In5As4Sb (space group R3m), at 1.5 GPa | HSE06 | volume 29.0 Å³ per atom
ordered PbS₀.₂Se₀.₄Te₀.₄ (space group R3m, #160) | MACE-MPA-0 (machine-learned potential) | elastic constant C44 31.23 GPa | Poisson's ratio (Hill average) 0.282 | longitudinal speed of sound in a polycrystal 3.014 km/s | transverse speed of sound in a polycrystal 1.661 km/s | elastic Debye temperature 174.2 K
Ba2 Br6 Cs1 Tl1 (space group R3, #146) | PET-OMat-S (machine-learned potential) | volume 47.1 Å³ per atom
ordered Ti₂As₀.₅Sb₀.₅Bi (space group P2/m, #10) | r²SCAN | mean distance from the Ti site to its 6 nearest neighbours 2.792 Å
Sr3Se2Te (space group P-3m1) | PBEsol | lowest optical phonon at the zone centre (negative if imaginary) 71.47 cm⁻¹ | mean electronic relative permittivity 5.767 | long-wavelength refractive index (mean over directions) 2.401 | birefringence (extraordinary less ordinary index) -0.014
ordered Mg₁.₇₅Zn₀.₂₅Sn (space group P-43m, #215) | LDA | bulk modulus 51 GPa
Nb1 O6 Sb1 Sr1 (space group P312, #149) | PET-OMat-S+D3(BJ) (machine-learned potential) | bulk modulus 92 GPa
ordered Cs₂Te₀.₅Se₀.₅ (space group P4/mmm, #123) | r²SCAN+rVV10 | calculated smallest direct gap 2.025 eV
titanium difluoride (space group R3m, #160) | HSE06+D3 | volume 11.5 Å³ per atom; vs measured: TiF2 (Fm-3m): volume 11.42 Å³/atom (diffraction)
Al5 Hf1 (space group Cmmm, #65) | LDA | density of states within about 0.2 eV of the Fermi level 0.535 states/eV per atom
Ag4 F5 Li1 (space group I4/m, #87) | PBEsol | lowest optical phonon at the zone centre (negative if imaginary) -98.24 cm⁻¹
Al2AsBi (space group C222), on the lattice of Al2AsSb | PBEsol | calculated band gap 0.69 eV